Formula	Space group	System	expt.	Method	Remark	Result
TeZn	F-43m	-	band gap = 2.3 eV (300 K)	GW (G0W0 from PBE)	-	computed smallest direct gap 1.954 eV
In	Fm-3m	-	-	LDA (VWN)	-	density of states within about 0.2 eV of the Fermi level 0.432 states/eV per atom; mean Fermi velocity 14.42 10⁵ m/s
BN	P-6m2	-1.5% biaxial strain in the (0001) plane	BN (hexagonal layered, P63/mmc): smallest direct gap = 6.36 eV (film, 300 K, photocurrent excitation spectroscopy)	HSE06@PBE	-	computed smallest direct gap 5.927 eV
N4PbSi2	Cc	-	-	GGA-PBE	-	hole mass (harmonic mean over directions) 1.260 m_e
GePb	F-43m	-	-	GGA-PBE	-	density of states within about 0.2 eV of the Fermi level 0.187 states/eV per atom; mean Fermi velocity 7.899 10⁵ m/s
Na2O	Fm-3m	+2.4% uniaxial strain along [111]	unstrained Na2O (Fm-3m): volume = 14.25 Å³/atom (diffraction)	r²SCAN	-	volume 14.0 Å³ per atom
O3SnZr	Pm-3m	-	-	PBE+U	-	shear modulus (Hill average) 73.39 GPa; Young's modulus (Hill average) 190.5 GPa; elastic constant C11 297.2 GPa; elastic constant C12 87.45 GPa; elastic constant C44 57.60 GPa
C5Si4Ti	R3m	-	-	DFT-LDA	-	bulk modulus 217 GPa
CoGe	F-43m	-	-	r2SCAN+rVV10	-	density of states within about 0.2 eV of the Fermi level 0.566 states/eV per atom; mean Fermi velocity 5.368 10⁵ m/s
SeTeZn2	P3m1	-	-	GGA-PBE	-	lattice constant a 4.212 Å; lattice constant c 6.915 Å; density 5.273 g/cm³; mean distance to the nearest neighbour 2.536 Å; shortest distance from Se to its first shell of neighbours 2.486 Å; longest distance from Se to its first shell of neighbours 2.548 Å
LiO4Ti3	Cmmm	at 20 GPa	-	r²SCAN	-	longest distance from O to its first shell of neighbours 2.114 Å; change in volume -7.788 %
CoSi	P63/mmc	-	-	GGA-PBEsol	-	volume 14.4 Å³ per atom
Ge3PbSe4	Cm	-	-	PET-OMat-S (machine-learned potential)	without LO-TO splitting	highest zone-center phonon 184 cm⁻¹
wurtzite GaP	P63mc	+1% uniaxial strain along [11-20]	unstrained GaP (F-43m): volume = 20.24 Å³/atom (diffraction)	GGA-PBEsol	-	volume 20.2 Å³ per atom
GeSi13	Cm	-4.5% biaxial strain in the (001) plane	-	r²SCAN	doubtful: so small a gap may close between the k-points	computed band gap 0.06 eV
Bi2MnTe4	-	freestanding sheet	-	PBE+U	-	largest spin moment on one atom 4.606 μB